Cd2Be2S3Te (P3m1) was studied in DFT (PBE), where its a-axis lattice constant equals 3.903 Å and its unit cell dimension c equals 13.34 Å.
Zn_{Ga} (site 1 of 2) in Ga3AlP4 (No. 115) (16.7% Zn) was studied in DFT (PBEsol), where its a-axis lattice constant equals 3.841 Å, its unit cell dimension c equals 10.89 Å, its mean distance between the dopant and its 4 nearest neighbours equals 2.335 Å and its volume change per atom equals -0.504 %.
Within DFT (LDA), TaWMoN3 (No. 156) is found to have a density of states N(E) averaged over approximately E_F ± 0.4 eV of 0.482 states/eV per atom.
Within MACE-MPA-0 (machine-learned potential), the Al2GaAs3 (010) surface (No. 44) (6.1 Å film) is found to have an E_surf of 0.67 J/m².
ScInN2 (No. 156) was studied in DFT (PBEsol) (remark: doubtful), where its ⟨ε_∞⟩ equals 7.676.
Within SevenNet-l3i5 (machine-learned potential), neutral V_{Ca} in CaCu2O3 (No. 59) (24-atom cell, from the pure elements) is found to have a defect formation enthalpy ΔH_f of 6.64 eV.
Within PET-OMat-S+D3(BJ) (machine-learned potential), In3GaSe3S (Cm) is found to have an E_form of -0.51 eV/atom.
Cu substituting for Cd (site 1 of 2) in MgCd2ZnO4 (P3m1) (1 in 8) was studied in hybrid DFT (HSE06) (remark: doubtful: differences from other cells or methods may come from unequal k-meshes, smearings or other settings), where its cell spin magnetic moment equals 0.001 μ_B and its maximum atom-resolved spin moment equals 0.001 μ_B.
Within DFT (PBE), shandite-type Ni3Sn2S2 (No. 166) (remark: doubtful) is found to have a density of states N(E) averaged over approximately E_F ± 0.4 eV of 0.473 states/eV per atom.
Within r2SCAN+D3(BJ), P substituting for Se in HfSSe (P3m1) (1 in 9) is found to have a substitutional energy of 2.47 eV.
An atomically thin sheet of TiSSe (No. 164) (4 layers) was studied in PBE+D3(BJ), where its electron work function equals 5.90 eV.
The (101) surface of Th3Si2 (P4/mbm) (3.6 Å film) was studied in DFT (r2SCAN), where its mean NN distance equals 2.775 Å, its film thickness (nucleus to nucleus) equals 2.934 Å and its shortest interatomic distance d_min equals 2.503 Å.
N substituting for O in stishovite (SiO2) (P42/mnm) (6.25% N) was studied in DFT (LDA) (remark: doubtful), where its maximum atom-resolved spin moment equals 0.501 μ_B.
the Zr4CAs4 (100) surface (No. 139) (9.3 Å film) was studied in DFT (PBE), where its E_vac − E_CBM equals 4.13 eV.
Within DFT (PBE), TaPb2SiGe4 (P-42m) (remark: doubtful) is found to have a density of states N(E) averaged over approximately E_F ± 0.4 eV of 0.502 states/eV per atom.
Within DFT (r2SCAN), neutral Cr_{B} in CrB (No. 63) (24-atom cell) is found to have a density of states N(E) averaged over approximately E_F ± 0.4 eV of 0.618 states/eV per atom.
In4Al3GaN8 (No. 6) was studied in DFT (PBE), where its harmonic average of the effective mass of holes over crystal directions equals 0.392 m₀ and its energy relative to the composition-weighted average of InGaN2 and InAlN2 in their Pm forms equals -2.773 meV per atom.
Within DFT (PBEsol), the (110) surface of TiO2(B) (C2/m) (7.1 Å film) is found to have an E_surf of 0.66 J/m². Experimentally, TiO2 (rutile, P42/mnm) has a mean surface energy of 2.2 J/m² (anhydrous surface).
F_{O} in MgZnO2 (No. 166) (1 in 14) was studied in PBE+D4, where its calculated largest gap near E_F equals 2.263 eV and its calculated highest occupied to lowest unoccupied eigenvalue gap equals 0.000 eV. In the lab, Mg0.5Zn0.5O (alloy) shows a band gap of 4.5 eV (film, metastable solid solution).
Within optB88-vdW, the MoRu (11-20) surface (No. 187) (12.3 Å film) (remark: doubtful: it includes the strain energy of another functional's geometry) is found to have an E_surf of 2.81 J/m².
Within DFT (PBEsol), Ge2Bi2S2Te3 (No. 8) is found to have a volumetric mass density of 6.553 g cm⁻³, a mean NN distance of 2.673 Å, an a-axis lattice constant of 13.10 Å, a unit-cell edge length b of 5.869 Å, a unit cell dimension c of 9.331 Å and an angle β between the conventional lattice vectors a and c of 134.5 degrees.
Within DFT (PBEsol), the HfSi2 (100) surface (No. 70) (5.0 Å film) is found to have an electron work function of 3.72 eV. Experiment gives HfSi2 (Cmcm) a work function of 4.51 eV (298 K).
Within DFT (PBEsol), wurtzite InN (No. 186) is found to have an a-axis lattice constant of 3.532 Å, a unit cell dimension c of 5.707 Å, a volumetric mass density of 6.941 g cm⁻³, a mean NN distance of 2.153 Å and a shortest interatomic distance d_min of 2.153 Å. In the lab, InN (P63mc) shows a = 3.545, c = 5.703 Å (wurtzite, 298 K) and a density of 6.81 g/cm³ (298 K).
the HgZnS2 (11-20) surface (No. 156) (7.9 Å film) was studied in HSE06@PBE, where its calculated E_gap equals 2.51 eV.
The (001) surface of AgCu2Sn (Cmcm) (4.4 Å film) was studied in PET-OMAD-S (machine-learned potential), where its E_surf equals 0.92 J/m².
alpha-Co2Si was studied in DFT (r2SCAN), where its magnetization M equals 0.51 μB/atom.
the Ga2NAs (11-20) surface (No. 156) (3.6 Å film) was studied in DFT (PBE), where its valence band maximum below the vacuum level equals 5.26 eV.
Si3Ge (No. 115) was studied in HSEsol, where its calculated E_gap equals 0.85 eV.
Within DFT (PBE), the RuNiAl2 (110) surface (No. 123) (10.5 Å film) is found to have an electron work function of 4.80 eV.
Within HSE06@PBE, K3AuGe4 (Pmmn) is found to have a calculated largest gap near E_F of 1.298 eV and a calculated highest occupied to lowest unoccupied eigenvalue gap of 1.298 eV.
Within WC, the zincblende AlN (110) surface (10.9 Å film) (remark: doubtful: it includes the strain energy of another functional's geometry) is found to have an E_surf of 2.37 J/m².
Within DFT (PBEsol), pyrite-type CuS2 is found to have an a-axis lattice constant of 5.720 Å. In experiments on CuS2 (Pa-3), a = 5.789 Å (diffraction).